First-principles data

Pd3Zn2In in P4/mmm by PET-MAD-S 1.6 (machine-learned potential) (remark: without LO-TO splitting) -> highest-frequency Γ mode without LO–TO splitting 190 cm^-1
LuIrAl in No. 189 by r²SCAN (remark: without LO-TO splitting) -> highest-frequency Γ mode without LO–TO splitting 334 cm^-1
Sc₄As₃P in No. 221 by r²SCAN (remark: without LO-TO splitting) -> highest-frequency Γ mode without LO–TO splitting 264 cm^-1
CO₂ in No. 136, at 2 GPa by HSE06+D3 (remark: without LO-TO splitting) -> highest-frequency Γ mode without LO–TO splitting 2436 cm^-1; vs experiment: CO2 (alpha-CO2 (cubic), Pa-3): highest zone-centre phonon = 2344 cm⁻¹ (film, 65 K, infrared transmission spectroscopy)